tetragonal Pd$_8$MgSb$_2$ (P4/mmm) was studied in r2SCAN, where its modulus of rigidity (G) equals 42 GPa and its tensile modulus equals 112 GPa. Within r2SCAN, CaSi2 (I41/amd) is found to have a calculated electronic band gap of 0.00 eV. In the lab, it shows a band gap of 0 eV (a metal, no gap). tetragonal CrLuO$_4$ (I4$_1$/amd) was studied in r2SCAN+U, where its maximum local magnetic moment equals 0.81 Bohr magnetons, its magnetization equals 0.15 T and its lowest energy among non-FM spin configurations, referenced to FM equals 6 meV per magnetic atom. Within DD-RSH-CAM with spin-orbit coupling, tetragonal AgKSe (P4/nmm) is found to have a calculated E$_g$^dir − E$_g$ (DD-RSH-CAM) of 0.00 eV. Within HSE06, trigonal Ge$_3$SeS$_2$ (P3m1) is found to have a calculated electronic band gap of 0.67 eV. double perovskite TaAlSr$_2$O$_6$ (Fm$\bar{3}$m) was studied in QSGW with the vertex, where its bandgap E$_g$ (QSGW + vertex) equals 6.65 eV and its minimum direct band gap from QSGW with vertex corrections equals 6.65 eV. Within r2SCAN, hexagonal Al$_3$Ag$_2$Sr (P6/mmm) is found to have a modulus of rigidity (G) of 51 GPa and a tensile modulus of 125 GPa. cubic Ga$_2$PtLi (Fm$\bar{3}$m) was studied in r2SCAN (remark: −1.30 eV on another face), where its E$_{ads}$(S) from r2SCAN equals -1.994 eV. Within the study of a defect (r2SCAN+rVV10, against HSE06's band edges), a Fe dopant on a Sc site (FeSc) in orthorhombic Bi$_3$ScBa$_3$ (Cmce) is found to have a formation energy of the defect with the Fermi level at mid-gap, under growth conditions that favour it of 1.41 eV. trigonal NiLiSb$_2$ (P$\bar{3}$m1) was studied in r2SCAN, where its modulus of rigidity (G) equals 30 GPa and its tensile modulus equals 75 GPa. ZrNiAl (P-62m) was studied in r2SCAN, where its density ρ equals 6.19 g cm⁻³, its E$_{hull}$ (compound itself excluded from the hull) equals -60 meV per atom, its E$_{coh}$ equals 5.32 eV/atom and its density of states at the Fermi level equals 0.37 per eV per atom. spinel CdIn2O4 (Fd-3m) was studied in r2SCAN+rVV10, where its cell volume per atom equals 13.8 Å^3/atom. When it is measured, the volume is 13.75 Å³/atom (diffraction).